Ru3Ir2Ni2 intermetallic (space group R-3m) | DFT-LDA | density of states within about 0.2 eV of the Fermi energy: 1.291 states/eV per atom
L10 PtNi (space group P4/mmm) | r2SCAN+SOC | density of states within about 0.2 eV of the Fermi energy: 1.014 states/eV per atom | highest spin moment of any atom: 0.862 μB | largest magnitude of the atomic orbital moment μL: 0.065 μB; vs expt.: Ni0.5Pt0.5 (alloy, Fm-3m): ordered moment 0.28 μB (for Ni, magnetic diffuse neutron scattering)
rubidium tin telluride (RbSnTe2) (space group I4/mcm) | optB86b-vdW | density of states within about 0.2 eV of the Fermi energy: 0.351 states/eV per atom
silver silicide (Ag5Si) (space group Amm2) | SOGGA | density of states within about 0.2 eV of the Fermi energy: 0.317 states/eV per atom
MnP-type NiSi (space group Pnma), +1.8% [001]/[100] shear strain | LAK | density of states within about 0.2 eV of the Fermi energy: 0.264 states/eV per atom
platinum tantalum telluride (PtTa2Te6) (space group C2/m), cell parameters taken from PtV2Te6 | r2SCAN+D3(BJ) | density of states within about 0.2 eV of the Fermi energy: 0.468 states/eV per atom
molybdenum arsenide (Mo2As3) (space group C2/m), +1.6% biaxial (001) strain at constant perpendicular cell length | r2SCAN+SOC | density of states within about 0.2 eV of the Fermi energy: 0.394 states/eV per atom
Ti5Pt intermetallic (space group Cmmm), under uniaxial strain of +1% in the [010] direction | DFT (PBEsol) | density of states within about 0.2 eV of the Fermi energy: 1.285 states/eV per atom | strain energy: 0.304 meV per atom | σ (uniaxial, tension positive): 1.016 GPa
IrPtAg2Al4 (space group P4mm) | HSE06 hybrid DFT | density of states within about 0.2 eV of the Fermi energy: 0.196 states/eV per atom
copper oxide (CuO) (space group P42/mmc), +3% [001]/[100] shear strain | DFT (PBEsol) | density of states within about 0.2 eV of the Fermi energy: 0.546 states/eV per atom | average Fermi velocity: 3.047 10⁵ m/s | strain energy: 0.270 meV per atom | shearing stress: 0.274 GPa
CrNb4 intermetallic (space group I4/m), cell parameters taken from TaNb4 | LAK | density of states within about 0.2 eV of the Fermi energy: 1.328 states/eV per atom
La2Pd3Au4 (space group Fmmm), -3% biaxial strain in the (100) plane | DFT (PBEsol) | density of states within about 0.2 eV of the Fermi energy: 0.398 states/eV per atom | strain energy: 29.68 meV per atom | direction-averaged in-plane stress σip (positive for tension): -8.625 GPa
MgCu2O3 (space group Cmmm) | SCAN+rVV10 | density of states within about 0.2 eV of the Fermi energy: 0.362 states/eV per atom
Co3NiGa2 (space group P-3m1) | r2SCAN meta-GGA | density of states within about 0.2 eV of the Fermi energy: 0.565 states/eV per atom | DOS spin polarization near EF: -24.04 % | highest spin moment of any atom: 1.212 μB
Ba2Li3Se2Te2 (space group I4/mmm) | r2SCAN meta-GGA | density of states within about 0.2 eV of the Fermi energy: 0.178 states/eV per atom
Ru2Ta3CN4 (space group P3m1) | DFT-LDA | density of states within about 0.2 eV of the Fermi energy: 0.665 states/eV per atom
Ti2Fe3Al (space group P4/mmm), +1% uniaxial strain along [001] | WC | density of states within about 0.2 eV of the Fermi energy: 0.963 states/eV per atom | strain energy: 0.948 meV per atom | σ (uniaxial, tension positive): 2.377 GPa
chromium arsenide (CrAs2) (space group C2/m) | r2SCAN meta-GGA | density of states within about 0.2 eV of the Fermi energy: 0.379 states/eV per atom
GeSiC (space group P-3m1), (0001) plane strained biaxially by -2.4% | DFT-LDA | density of states within about 0.2 eV of the Fermi energy: 0.170 states/eV per atom
Sc2MnCuAl4 intermetallic (space group Amm2) | v2-sregTM | density of states within about 0.2 eV of the Fermi energy: 0.600 states/eV per atom | DOS spin polarization near EF: -32.79 % | highest spin moment of any atom: 2.315 μB
lanthanum iron silicide (LaFeSi) (space group P4/nmm), +3% biaxial (100) strain at constant perpendicular cell length | r2SCAN+SOC | density of states within about 0.2 eV of the Fermi energy: 0.935 states/eV per atom | strain energy: 14.59 meV per atom | direction-averaged in-plane stress σip (positive for tension): 3.560 GPa
Pd2Co2SbAs (space group P4mm) | HSE06 hybrid DFT | density of states within about 0.2 eV of the Fermi energy: 0.139 states/eV per atom
1T-NbS2, under uniaxial strain of +1% in the [11-20] direction | vdW-DF | density of states within about 0.2 eV of the Fermi energy: 0.648 states/eV per atom | average Fermi velocity: 4.188 10⁵ m/s
hafnium titanium chromium carbide (HfTi3CrC5) (space group R3m), -2.25% biaxial (0001) strain at constant perpendicular cell length | DFT (PBEsol) | density of states within about 0.2 eV of the Fermi energy: 0.266 states/eV per atom | strain energy: 22.13 meV per atom | direction-averaged in-plane stress σip (positive for tension): -16.33 GPa